Computed values

orthorhombic ordered Ge0.375Si0.625 (space group Amm2) (+2% biaxial strain in the (100) plane) was studied in GFN1-xTB (tight binding) (remark: without LO-TO splitting), where its top zone-centre optical mode equals 418 cm-1.
orthorhombic Ga2Al2P3As (space group Amm2) was studied in SCAN, where its directionally averaged hole effective mass (harmonic mean) equals 0.263 m0.
TaNbCN (space group Pmm2) was studied in PW91, where its average DOS within approximately ±0.4 eV of the Fermi level equals 0.501 states/eV per atom.
Within DFT-LDA, CoBi2GeO6 (space group R3) (-0.75% biaxial strain in the (0001) plane) is found to have a lattice strain perpendicular to the (0001) planes of 0.873 %.
Within HSE06+D3(BJ), beta-AgI (space group P63mc) is found to have a calculated minimum direct band gap of 2.536 eV. When it is measured, the band gap is 2.8 eV.
Within PET-OMAD-S+D3(BJ) (machine-learned potential), hexagonal AlGa3B4N4P4 (space group P-6m2) is found to have a volume of 14.0 A^3/atom.
Within GGA-PBEsol, a sheet of ZrSSe (on the lattice of TiSSe) (remark: doubtful) is found to have a vacuum work function of 5.49 eV.
4H-SiC (space group P63mc) (-1% biaxial strain in the (11-20) plane) was studied in EDIP (force field), where its energy relative to the unstrained structure equals 3.192 meV/atom and its average of the two in-plane principal stresses (tension taken as positive) equals -4.961 GPa.
ScGaN2 (space group R-3m) was studied in AM05, where its calculated minimum direct band gap equals 2.831 eV.
Within SevenNet-l3i5+D3(BJ) (machine-learned potential), In6TeSSe4 (space group Cm) (-3.6% biaxial strain in the (001) plane, other dimensions held) is found to have an energy relative to the unstrained structure of 22.74 meV/atom and an average of the two in-plane principal stresses (tension taken as positive) of -4.002 GPa.
4H-ZnS was studied in PBE+D3(BJ) (remark: doubtful: it includes the strain energy of another functional's geometry), where its formation energy from the elements equals -0.91 eV atom⁻¹. Experiment gives ZnS (zinc blende, F-43m) a formation enthalpy of -203 kJ/mol (298 K).
Within PET-OMat-S (machine-learned potential), monoclinic Cd3HgS2Se2 (space group Pm) is found to have a softest optical mode frequency at q = 0 (negative if unstable) of 26.59 cm-1.